Simulation summary

With PET-OMAD-S (machine-learned potential), we obtain for Ga4NP3 in P-4m2 (+4.5% shear strain between [100] and [001]) a lowest optical-branch frequency at the BZ center (negative for an imaginary mode) of 78.51 1/cm.

Calculations on a 2D sheet of gallium(II) telluride (biaxially strained in plane by -1.2%) with DFT-LDA yield a lowest optical-branch frequency at the BZ center (negative for an imaginary mode) of 44.16 1/cm.

With PET-OMat-S (machine-learned potential), we obtain for Pd5NiTe6 in P-3m1, trigonal a lowest optical-branch frequency at the BZ center (negative for an imaginary mode) of 29.08 1/cm.

With DFT (PBE), we obtain for MnCoAlSi in F-43m, cubic (+0.75% strain applied along the [111] axis) a lowest optical-branch frequency at the BZ center (negative for an imaginary mode) of 229.8 1/cm.

With DFT (PBEsol), we obtain for MgCd2ZnS4 in P3m1, trigonal (at the lattice parameters of MgCd2ZnSe4) a lowest optical-branch frequency at the BZ center (negative for an imaginary mode) of 42.48 1/cm.

Calculations on ZrGeO4 in P21 with DFT (PBE) yield a lowest optical-branch frequency at the BZ center (negative for an imaginary mode) of 102.0 1/cm, a mean clamped-ion dielectric constant of 5.214 and a n_avg (long-wavelength limit, mean over directions) of 2.284.

Calculations on SrCa2F6 in P-3m1 with SevenNet-l3i5 (machine-learned potential) yield a lowest optical-branch frequency at the BZ center (negative for an imaginary mode) of 89.82 1/cm.

Calculations on W3SnC in Pm-3m, cubic with SevenNet-l3i5 (machine-learned potential) yield a lowest optical-branch frequency at the BZ center (negative for an imaginary mode) of -50.17 1/cm.

Calculations on InGa2AlAs4 in P-4m2, tetragonal (ε = -3.6% along [100], all other strain components zero) with PET-OMAD-S+D3(BJ) (machine-learned potential) yield a lowest optical-branch frequency at the BZ center (negative for an imaginary mode) of 41.93 1/cm.

Calculations on cesium azide in P4/mmm, tetragonal with PET-OMAD-S (machine-learned potential) yield a lowest optical-branch frequency at the BZ center (negative for an imaginary mode) of 89.60 1/cm.

Calculations on KLaZr2O6 in Amm2, orthorhombic with MACE-MPA-0 (machine-learned potential) yield a lowest optical-branch frequency at the BZ center (negative for an imaginary mode) of -35.38 1/cm.

Calculations on SrMgFeH6 in F-43m, cubic (at the lattice parameters of BaMgFeH6) with DFT (PBEsol) (remark: doubtful) yield a lowest optical-branch frequency at the BZ center (negative for an imaginary mode) of 74.24 1/cm.

Calculations on InAlAsP in P3m1, trigonal with DFT (PBE) yield a lowest optical-branch frequency at the BZ center (negative for an imaginary mode) of 60.88 1/cm.

With DFT (PBEsol), we obtain for NaLi3H8N4 in C2 (at 4.5 GPa) a lowest optical-branch frequency at the BZ center (negative for an imaginary mode) of 87.10 1/cm.

Calculations on NiSi3P4 in I-42m, tetragonal (P = 4 GPa) with DFT (PBE) yield a lowest optical-branch frequency at the BZ center (negative for an imaginary mode) of 127.8 1/cm.

Calculations on lithia in Fm-3m, cubic with DFT (PBEsol) yield a lowest optical-branch frequency at the BZ center (negative for an imaginary mode) of 450.5 1/cm, a mean clamped-ion dielectric constant of 2.956, a n_avg (long-wavelength limit, mean over directions) of 1.719 and a birefringence Δn (n_e − n_o) of 0.000. Experimentally, it has an electronic permittivity of 2.68 (infrared reflectivity) and a refractive index of 1.644 (antifluorite (C1), at 589 nm).

Calculations on WMoO6 in P4mm, tetragonal (P = 9 GPa) with PET-MAD-S 1.6 (machine-learned potential) yield a lowest optical-branch frequency at the BZ center (negative for an imaginary mode) of -159.0 1/cm.

Calculations on Ga4AlP2As3 in I-4m2, tetragonal with GFN1-xTB (tight binding) yield a lowest optical-branch frequency at the BZ center (negative for an imaginary mode) of 53.54 1/cm.

Calculations on Cs2YAsSe in P-6m2, hexagonal (ε = +2.4% along [11-20], all other strain components zero) with DFT (PBEsol) yield a lowest optical-branch frequency at the BZ center (negative for an imaginary mode) of -30.44 1/cm.

Calculations on In6SbAs2P3 in P31m (+2% biaxial strain in the (0001) plane, other dimensions held) with DFT (PBE) yield a lowest optical-branch frequency at the BZ center (negative for an imaginary mode) of 44.52 1/cm.

With PET-MAD-S 1.6 (machine-learned potential), we obtain for W2MoO9 in Cmmm, orthorhombic a lowest optical-branch frequency at the BZ center (negative for an imaginary mode) of -349.7 1/cm.

Calculations on alpha-germanium monotelluride (+1.6% equibiaxial strain in (11-20)) with DFT (PBE) yield a lowest optical-branch frequency at the BZ center (negative for an imaginary mode) of 90.79 1/cm.

With GFN1-xTB (tight binding), we obtain for a 2D sheet of niobium disulphide a lowest optical-branch frequency at the BZ center (negative for an imaginary mode) of 124.4 1/cm.

Calculations on YGa2AlN4 in Pm with PET-OMAD-S+D3(BJ) (machine-learned potential) yield a lowest optical-branch frequency at the BZ center (negative for an imaginary mode) of 112.9 1/cm.

With DFT (PBEsol), we obtain for Ce3ZrO8 in C2/m, monoclinic (P = 5 GPa) a lowest optical-branch frequency at the BZ center (negative for an imaginary mode) of 81.52 1/cm.

Calculations on cadmium pyrovanadate in Fd-3m, cubic with DFT (PBEsol) yield a lowest optical-branch frequency at the BZ center (negative for an imaginary mode) of -377.9 1/cm, a mean clamped-ion dielectric constant of 12.11, a n_avg (long-wavelength limit, mean over directions) of 3.479 and a birefringence Δn (n_e − n_o) of 0.000.

With DFT (PBEsol), we obtain for Al3SbAs2 in P3m1 a lowest optical-branch frequency at the BZ center (negative for an imaginary mode) of 50.45 1/cm.

With DFT-LDA, we obtain for SiGe7 in P-43m, cubic (-1.6% equibiaxial strain in (111)) a lowest optical-branch frequency at the BZ center (negative for an imaginary mode) of 74.16 1/cm.

Calculations on a 2D sheet of boron nitride with r2SCAN+D3(BJ) yield a lowest optical-branch frequency at the BZ center (negative for an imaginary mode) of 828.9 1/cm.

Calculations on LiRh in P-6m2, hexagonal (-3% equibiaxial strain in (0001)) with PBE+rVV10L yield a lowest optical-branch frequency at the BZ center (negative for an imaginary mode) of 179.1 1/cm.

Calculations on AgBiS2 in R-3m (+2.4% uniaxial strain along [11-20]) with CHGNet 0.3.0+D3(BJ) (machine-learned potential) yield a lowest optical-branch frequency at the BZ center (negative for an imaginary mode) of -73.44 1/cm.

With GFN1-xTB (tight binding), we obtain for In3P2As in P3m1 a lowest optical-branch frequency at the BZ center (negative for an imaginary mode) of 29.31 1/cm.